Simulation summary

Within DFT-PBEsol, cubic TaCd$_{12}$ [Im$\bar{3}$] is found to have a V/N of 21 Å3/atom.
hexagonal silica [P6$_{2}$22] (-1.2% uniaxial strain along [0001]) was studied in DFT-HSE06, where its V/N equals 14 Å3/atom. As measured, unstrained SiO2 (P6222) has a volume of 13.23 Å³/atom (diffraction).
Within SevenNet-l3i5 (machine-learned potential), monoclinic CuAgBiF$_{8}$ [Cm] (-2.25% uniaxial strain along [100]) is found to have a V/N of 15 Å3/atom.
tetragonal V$_{2}$Pd$_{3}$ [I4/mmm] (-3% uniaxial strain along [110]) was studied in MEAM (force field), where its V/N equals 14 Å3/atom.
Within DFT-r2SCAN, rutile vanadium dioxide [P4$_{2}$/mnm] (-2.4% uniaxial strain along [110]) is found to have a V/N of 10 Å3/atom. When unstrained VO2 (P42/mnm) is measured, the volume is 9.77 Å³/atom (diffraction).
monoclinic Co$_{10}$CuPd [Cm] was studied in EAM (force field), where its V/N equals 12 Å3/atom.
Within MACE-MPA-0 (machine-learned potential), cubic ordered Ta$_{0.5}$Nb$_{0.5}$Co$_{2}$ [F$\bar{4}$3m] is found to have a V/N of 13 Å3/atom.
Mn4CuPdNi2 [Cmmm] (at 10 GPa) was studied in DFT-PBEsol, where its V/N equals 11 Å3/atom.
Within HSE06+D3, trigonal HfZrTiSe$_{6}$ [P312] (+0.5% biaxial strain in the (0001) plane) is found to have a V/N of 25 Å3/atom.
Within PET-OMat-S (machine-learned potential), NbTaCo10 [P312] (at 1.5 GPa) is found to have a V/N of 12 Å3/atom.
lithium niobate-type zinc metagermanate was studied in DFT (LDA), where its V/N equals 9 Å3/atom.
TiSnS2Se2 [C2/m] (+0.8% biaxial strain in the (100) plane) was studied in rVV10, where its V/N equals 24 Å3/atom.
Within SevenNet-l3i5 (machine-learned potential), rhombohedral Ag$_{2}$HfSeO$_{6}$ [R3] is found to have a V/N of 14 Å3/atom.
Within r2SCAN-L, Cr5B3 [I4/mcm] (at 12 GPa) is found to have a V/N of 9 Å3/atom. When Cr5B3 (I4/mcm) at ambient pressure is measured, the volume is 9.18 Å³/atom (diffraction).
Within DFT-r2SCAN, triclinic Ti$_{4}$NbW$_{3}$Cu$_{4}$ [P$\bar{1}$] (at 2.5 GPa) is found to have a V/N of 15 Å3/atom.
Within DFT-r2SCAN, Ca2LaScCu2Se6 [Pm, no. 6] is found to have a V/N of 24 Å3/atom.
Within HSE06+D3, triclinic C$_{8}$H$_{8}$O$_{2}$Te$_{2}$ [P$\bar{1}$] (-1% biaxial strain in the (001) plane) is found to have a V/N of 12 Å3/atom.
Within DFT-r2SCAN, AuNiS2 [P63/mmc] is found to have a V/N of 17 Å3/atom.
tetragonal BeCu$_{2}$GeSe$_{4}$ [I$\bar{4}$2m] was studied in DFT-PBEsol, where its V/N equals 20 Å3/atom.
cubic neon [Im$\bar{3}$m] was studied in r2SCAN+D3(BJ) (remark: doubtful: two programs disagree under rVV10), where its V/N equals 18 Å3/atom.
rhombohedral Ta$_{2}$W$_{3}$Ti$_{2}$ [R$\bar{3}$m] was studied in EAM (force field), where its V/N equals 17 Å3/atom.
Within DFT-r2SCAN, orthorhombic LuGa$_{2}$Al$_{4}$P$_{7}$ [Imm2] is found to have a V/N of 22 Å3/atom.
Within rVV10, trigonal Ti$_{3}$VS$_{6}$Se$_{2}$ [P3m1] is found to have a V/N of 20 Å3/atom.
cubic CaLi$_{2}$Ga [Fm$\bar{3}$m] was studied in DFT-PBEsol, where its V/N equals 19 Å3/atom.
Within DFT-r2SCAN, trigonal Nb$_{2}$Ir$_{3}$Ru$_{3}$ [P$\bar{3}$m1] is found to have a V/N of 15 Å3/atom.
Within SevenNet-0 (machine-learned potential), alpha-cesium lead bromide is found to have a V/N of 43 Å3/atom. Experiment gives CsPbBr3 (Pm-3m) a volume of 40.45 Å³/atom (diffraction).
cubic Cr$_{3}$Co [Pm$\bar{3}$n] (-0.8% uniaxial strain along [001]) was studied in DFT-PBEsol, where its V/N equals 11 Å3/atom.
Within DFT-PBEsol, orthorhombic TiIrSi [Pnma] is found to have a V/N of 14 Å3/atom.
Within DFT-PBEsol, monoclinic Al$_{2}$Ga$_{2}$S$_{5}$Se [C2] (+1.5% biaxial strain in the (001) plane) is found to have a V/N of 18 Å3/atom.
Within SevenNet-l3i5+D3(BJ) (machine-learned potential), SrCd2Br6 [C2/m] is found to have a V/N of 33 Å3/atom.
tetragonal Ag$_{2}$CuSiSe$_{4}$ [I$\bar{4}$2m] was studied in optPBE-vdW, where its V/N equals 24 Å3/atom.
rhombohedral ordered PbS$_{0.2}$Te$_{0.8}$ [R$\bar{3}$m] was studied in SevenNet-l3i5 (machine-learned potential), where its V/N equals 34 Å3/atom.